crystal; symmetry; case; method; remark; result; measured
WSe2; -; sheet; HSE03; -; EA 3.35 eV; -
Cd2SeTe; P3m1; (11-20) surface, 8.8 Å film; HSE06+D3(BJ); -; EA 3.57 eV; -
δ-gallium selenide; -; free-standing 2D crystal, 1 layer; HSE06@PBE; -; EA 3.43 eV; GaSe (phase not stated): electron affinity 3.35 eV
trigonal Cd6Se5Te; P3m1; neutral antisite Te on the Se sublattice (Te_Se) (site 5 of 5), 36-atom cell, from the pure elements; PET-OMat-S (machine-learned potential); -; formation energy 0.37 eV; -
orthorhombic SnPb3Ge4; Amm2; -; r2SCAN meta-GGA; -; volume per atom 31.1 Å³ per atom; -
orthorhombic WMoGe2Si2; Amm2; neutral vacancy on the Si sublattice (V_Si) (next to 3 Ge, 3 Mo, 2 Si and 2 W), 36-atom cell; r2SCAN meta-GGA; -; "average displacement of first-nearest-neighbor atoms away from the defect site -0.017 angstrom; largest host-atom relaxation distance 0.192 angstrom"; -
C11b molybdenum digermanide; -; -; DFT (PBE); -; volume per atom 15.3 Å³ per atom; MoGe2 (Pnma): volume 15.65 Å³/atom (diffraction)
trigonal CdHg3Zn2Te6; P3m1; neutral vacancy on the Zn sublattice (V_Zn) (site 2 of 2), 36-atom cell; DFT (PBEsol); -; "average displacement of first-nearest-neighbor atoms away from the defect site -0.110 angstrom; largest host-atom relaxation distance 0.427 angstrom"; -
khatyrkite (Al2Cu); -; neutral vacancy on the Al sublattice (V_Al), 24-atom cell, Al-rich; DFT-LDA; doubtful: it includes the strain energy of another functional's geometry; formation energy 1.75 eV; -
Li2CdMn3O8; R-3m; neutral Mn interstitial, 28-atom cell; DFT (PBE); doubtful: the moment doesn't fit the electron count, so bands are partly filled on this k-mesh; "total spin moment per cell 24.47 μB; highest spin magnetic moment among all atomic sites 4.011 μB"; -
cubic BaTaO3; Pm-3m; -; SevenNet-0 (machine-learned potential); -; "shear modulus (VRH average) 78.24 GPa; VRH-averaged elastic modulus E 203.4 GPa; C11 312.5 GPa; C12 97.74 GPa; C44 63.17 GPa; ν (Hill average) 0.300"; -
(101)-oriented tetragonal BaCu2As2 surface; I4/mmm; 7.9 Å film; DFT (PBEsol); -; surface energy 0.66 J/m^2; -
BiSbSTe2; R3m; sheet, 2 layers; DFT (PBE); -; electron effective mass m* 0.09 m₀; -
rutile titanium dioxide; -; -; DFT (PBE); -; "a 4.646 angstrom; c-axis lattice parameter 2.965 angstrom; density 4.144 g cm⁻³; average nearest-neighbor distance 1.959 angstrom; minimum interatomic distance 1.959 angstrom"; a = 4.594, c = 2.962 Å (rutile), density 4.3 g/cm³ (rutile)
monoclinic Hf3ZrTe4SSe3; Cm; -; MACE-MPA-0 (machine-learned potential); doubtful: it includes the strain energy of another functional's geometry; formation energy referenced to the Cm phases of Hf3ZrS5Se3 and Hf3ZrTe5Se3 16.24 meV per atom; -
orthorhombic InAl2P2As; Imm2; -; DFT (PBEsol); -; "shear modulus (VRH average) 38.59 GPa; VRH-averaged elastic modulus E 98.96 GPa; ν (Hill average) 0.282; Vickers hardness (empirical model) 5.828 GPa; speed of sound (longitudinal, polycrystalline) 5.845 km/s"; -